| crystal | symmetry | case | method | result | observed |
|---|---|---|---|---|---|
| Al1 C3 Cr2 Hf2 | P6₃/mmc | - | MACE-MPA-0 (machine-learned potential) | frequency of the lowest Γ-point optical mode (negative values denote imaginary frequencies) 45.48 cm-1 | - |
| GaAl5As6 | Pmm2 | +2.4% biaxial strain in the (001) plane | DFT (PBEsol) | frequency of the lowest Γ-point optical mode (negative values denote imaginary frequencies) 63.46 cm-1 | - |
| Ca2GeO4 | P21/c | - | rigid-ion Morse (force field) | frequency of the lowest Γ-point optical mode (negative values denote imaginary frequencies) 77.96 cm-1 | - |
| C₁₄H₁₂F₄At₂N₂ | P2₁/c | - | rVV10 | frequency of the lowest Γ-point optical mode (negative values denote imaginary frequencies) -77.96 cm-1 | - |
| Co2 Ni5 W5 | C2/m | - | PET-OMat-S (machine-learned potential) | frequency of the lowest Γ-point optical mode (negative values denote imaginary frequencies) 91.75 cm-1 | - |
| Pd4PtS | C2/m | - | DFT (PBEsol) | frequency of the lowest Γ-point optical mode (negative values denote imaginary frequencies) -135.0 cm-1 | - |
| Bi1 In3 Pd2 | Fmm2 | - | DFT (PBEsol) | frequency of the lowest Γ-point optical mode (negative values denote imaginary frequencies) 69.06 cm-1 | - |
| Cu5 Mo1 Ni1 | Cm | - | PET-OMat-S (machine-learned potential) | frequency of the lowest Γ-point optical mode (negative values denote imaginary frequencies) 93.10 cm-1 | - |
| Cu9 Fe1 Ti2 | P4/mmm | - | EAM (force field) | frequency of the lowest Γ-point optical mode (negative values denote imaginary frequencies) 76.48 cm-1 | - |
| Br2 Cl4 S1 Tl2 | I4/mmm | - | DFT-LDA | frequency of the lowest Γ-point optical mode (negative values denote imaginary frequencies) 24.31 cm-1 | - |
| K1 Li3 S2 | R3̄m | - | vdW-DF-C09 | frequency of the lowest Γ-point optical mode (negative values denote imaginary frequencies) 67.19 cm-1 | - |
| Cr1 Mn1 Ta2 | Fm3̄m | - | SevenNet-l3i5 (machine-learned potential) | frequency of the lowest Γ-point optical mode (negative values denote imaginary frequencies) 105.0 cm-1 | - |
| In2 Mg3 Ru2 | R3̄m | - | DFT (PBEsol) | frequency of the lowest Γ-point optical mode (negative values denote imaginary frequencies) 82.93 cm-1 | - |
| C1 Si1 Ti3 | Pm3̄m | - | SevenNet-l3i5 (machine-learned potential) | frequency of the lowest Γ-point optical mode (negative values denote imaginary frequencies) 112.7 cm-1 | - |
| Ag2 Ge1 Hg1 S4 | I4̄2m | - | PET-OMAD-S+D3(BJ) (machine-learned potential) | frequency of the lowest Γ-point optical mode (negative values denote imaginary frequencies) 22.08 cm-1 | - |
| Fe3As | Pm-3m | - | SOGGA | frequency of the lowest Γ-point optical mode (negative values denote imaginary frequencies) 140.0 cm-1 | - |
| Cr2TaWN4 | P3m1 | - | PET-OMat-S (machine-learned potential) | frequency of the lowest Γ-point optical mode (negative values denote imaginary frequencies) 33.93 cm-1 | - |
| Cd1 Cu2 S3 Se1 Si1 | Cm | - | MACE-MPA-0 (machine-learned potential) | frequency of the lowest Γ-point optical mode (negative values denote imaginary frequencies) 53.10 cm-1 | - |
| C₁₈H₁₂Br₄ | P1̄ | P = 2 GPa | rVV10 | frequency of the lowest Γ-point optical mode (negative values denote imaginary frequencies) 42.50 cm-1 | - |
| Ti2MnPt2CuAl2 | P-4m2 | - | DFT (PBEsol) | frequency of the lowest Γ-point optical mode (negative values denote imaginary frequencies) 78.40 cm-1 | - |
| Ga1 P3 Sb2 | Immm | - | PET-OMat-S (machine-learned potential) | frequency of the lowest Γ-point optical mode (negative values denote imaginary frequencies) -128.3 cm-1 | - |
| Ba2 Pt4 Si3 Ta1 | P4̄m2 | - | PET-OMat-S (machine-learned potential) | frequency of the lowest Γ-point optical mode (negative values denote imaginary frequencies) 33.96 cm-1 | - |
| Be1 Ni2 Si1 | P4/mmm | - | vdW-DF2 | frequency of the lowest Γ-point optical mode (negative values denote imaginary frequencies) 111.0 cm-1 | - |
| vacancy-ordered double perovskite Cs2PtCl6 | Fm-3m | - | DFT (PBEsol) | frequency of the lowest Γ-point optical mode (negative values denote imaginary frequencies) 49.18 cm-1; one-third of the trace of the high-frequency dielectric tensor 3.245; n_avg (long-wavelength limit, mean over directions) 1.801; ne − no 0.000 | refractive index = 1.757 (on a powder) |
| Cu1 Ga2 Pd1 | P4/mmm | - | hybrid DFT (HSE06) | frequency of the lowest Γ-point optical mode (negative values denote imaginary frequencies) 84.78 cm-1 | - |
| Bi1 K1 Sn1 | P6₃mc | - | DFT-LDA | frequency of the lowest Γ-point optical mode (negative values denote imaginary frequencies) 29.39 cm-1 | - |
| Be1 Mg1 P4 Pb2 | I4̄ | - | PET-OMat-S (machine-learned potential) | frequency of the lowest Γ-point optical mode (negative values denote imaginary frequencies) 63.32 cm-1 | - |
| LaSO | Cmce | +3.6% shear strain between [100] and [001] | DFT (PBEsol) | frequency of the lowest Γ-point optical mode (negative values denote imaginary frequencies) 59.84 cm-1; one-third of the trace of the high-frequency dielectric tensor 6.074; n_avg (long-wavelength limit, mean over directions) 2.465 | - |
| Ba1 S1 Se2 | P4̄2₁m | - | MACE-MPA-0 (machine-learned potential) | frequency of the lowest Γ-point optical mode (negative values denote imaginary frequencies) 39.41 cm-1 | - |
| Al4 Co2 Cu1 | I4/mmm | - | EAM (force field) | frequency of the lowest Γ-point optical mode (negative values denote imaginary frequencies) 85.36 cm-1 | - |
| Ca1 Co1 Cu1 Si2 | I4̄m2 | - | DFT (PBEsol) | frequency of the lowest Γ-point optical mode (negative values denote imaginary frequencies) 143.4 cm-1 | - |
| Ni7 Ta1 | P6̄m2 | - | DFT (r2SCAN) | frequency of the lowest Γ-point optical mode (negative values denote imaginary frequencies) 106.5 cm-1 | - |